{"compound": "Bi1 O3 Ru1", "space_group": "R3c", "method": "MACE-MPA-0 (machine-learned potential)", "remark": "without LO-TO splitting", "highest-frequency Γ mode without LO–TO splitting [cm^-1]": 466}
{"compound": "rutile TiO2", "space_group": "P42/mnm", "experiment": "TiO2 (anatase, I41/amd): electron mass 1 m_e (smallest effective mass, slightly oxygen-deficient)", "method": "DFT (PBEsol)", "remark": "doubtful", "conduction-band effective mass [m0]": 0.84}
{"compound": "Na2CrF5", "space_group": "C2/c", "method": "PBE+U", "volume per atom [Å3/atom]": 13.9}
{"compound": "Ge7 Si5", "space_group": "Cm", "method": "DFT (PBE)", "volume per atom [Å3/atom]": 22.2}
{"compound": "Nb7MoN8", "space_group": "Pmm2", "method": "DFT (PBE)", "volume per atom [Å3/atom]": 10.6}
{"compound": "vaesite (nickel disulfide)", "system": "(001) plane strained biaxially by +2%, remaining dimensions unchanged", "method": "DFT (PBEsol)", "nearest-neighbor distance averaged over all atoms [angstrom]": 2.167, "smallest first-neighbour distance of nickel [angstrom]": 2.322, "longest Ni–X distance (X = first-shell neighbor) [angstrom]": 2.372}
{"compound": "La1 Nb1 S4", "space_group": "Cm", "system": "at 1.5 GPa", "method": "PBE+D3(BJ)", "D(E) averaged from about 0.2 eV below to about 0.2 eV above E_F [states/eV per atom]": 0.555}
{"compound": "As3 Ga5 In1 Sb3", "space_group": "Cm", "method": "DFT (PBEsol)", "G_H [GPa]": 32.02, "VRH Young's modulus [GPa]": 80.73, "ν_H": 0.261, "empirical Vickers hardness estimate [GPa]": 4.834, "isotropic aggregate V_P [km s⁻¹]": 4.236, "transverse wave speed c_T in a polycrystalline solid [km s⁻¹]": 2.409}
{"compound": "Ru4GeSi3", "space_group": "R3", "method": "DFT (PBEsol)", "minimum optical phonon frequency ω_min at the Γ point (imaginary modes negative) [cm^-1]": 147.8}
{"compound": "lanthanum gallate (LaGaO₃)", "space_group": "I4/mcm", "method": "DFT (LDA)", "remark": "doubtful: it includes the strain energy of another functional's geometry", "relative energy E_rel (reference: R3̄c structure) [meV per atom]": 3.29}
{"compound": "HfC", "space_group": "Fm-3m", "system": "on the lattice of TaC", "method": "vdW-DF-cx", "remark": "without LO-TO splitting", "highest-frequency Γ mode without LO–TO splitting [cm^-1]": 545}
{"compound": "MnFeB8", "space_group": "P2/m", "method": "MACE-MPA-0 (machine-learned potential)", "remark": "without LO-TO splitting", "highest-frequency Γ mode without LO–TO splitting [cm^-1]": 830}
{"compound": "ScAlN2", "space_group": "P4/mmm", "method": "PET-OMAD-S (machine-learned potential)", "G_H [GPa]": 173.7, "VRH Young's modulus [GPa]": 407.2, "elastic tensor component C11 [GPa]": 475.1, "elastic tensor component C12 [GPa]": 45.46, "elastic tensor component C13 [GPa]": 110.7, "elastic tensor component C33 [GPa]": 380.0}
{"compound": "HfMoAs2O2", "space_group": "C2/m", "method": "TPSS", "remark": "doubtful: it includes the strain energy of another functional's geometry", "enthalpy of formation [eV/atom]": -1.37}
{"compound": "Ba2 Hf1 O6 Zr1", "space_group": "P4/mmm", "method": "DFT (r2SCAN)", "ρ_calc [g/cm³]": 7.222, "nearest-neighbor distance averaged over all atoms [angstrom]": 2.265, "lattice parameter a [angstrom]": 4.191, "unit cell dimension c [angstrom]": 8.383, "mean bond length between the Ba site and its 12 nearest neighbours [angstrom]": 2.964}
{"compound": "Na4 O9 P2 Ti1", "space_group": "Cmme", "system": "ε_[001] = +2%, uniaxial", "method": "PET-OMAD-S (machine-learned potential)", "remark": "without LO-TO splitting", "highest-frequency Γ mode without LO–TO splitting [cm^-1]": 1139}
{"compound": "Mo1 Se3 Te1 W1", "space_group": "P1", "method": "DFT (LDA)", "remark": "doubtful", "conduction-band effective mass [m0]": 0.55}
{"compound": "Si2 Sn1", "space_group": "P3̄m1", "system": "in the unit cell of GeSi₂", "method": "DFT (PBEsol)", "D(E) averaged from about 0.2 eV below to about 0.2 eV above E_F [states/eV per atom]": 0.245}
{"compound": "Al2 Ga1 N4 Y1", "space_group": "P4̄2m", "system": "in the unit cell of ScGaAl₂N₄", "method": "DFT (PBEsol)", "minimum optical phonon frequency ω_min at the Γ point (imaginary modes negative) [cm^-1]": 166.6}
{"compound": "Cl4 Pb1 Sn1", "system": "isolated sheet", "method": "HSE06@PBE", "calculated minimum direct band gap [eV]": 3.809}
{"compound": "bismuth oxyselenide (Bi₂O₂Se)", "space_group": "I4/mmm", "system": "(001) plane strained biaxially by -1.6%", "experiment": "unstrained Bi2O2Se (tetragonal layered, I4/mmm): a = 3.88, c = 12.16 Å", "method": "DFT (PBEsol)", "lattice parameter a [angstrom]": 3.812, "unit cell dimension c [angstrom]": 12.30, "ρ_calc [g/cm³]": 9.828, "nearest-neighbor distance averaged over all atoms [angstrom]": 2.489, "smallest first-neighbour distance of bismuth [angstrom]": 2.303, "longest Bi–X distance (X = first-shell neighbor) [angstrom]": 2.303}
{"compound": "Br3 Cl3 Cs2 Sn2", "space_group": "P4mm", "system": "(110) plane strained biaxially by -0.8%", "method": "DFT (PBEsol)", "hole effective mass m_h* harmonically averaged over directions [m0]": 0.120, "mean in-plane stress σ_∥ (positive = tensile) [GPa]": -0.267}
{"compound": "TiS", "space_group": "F-43m", "method": "DFT (r2SCAN)", "magnetic moment per atom [Bohr magnetons per atom]": 0.59}
{"compound": "SiSn", "space_group": "P63mc", "method": "DFT (PBEsol)", "volume per atom [Å3/atom]": 26.9}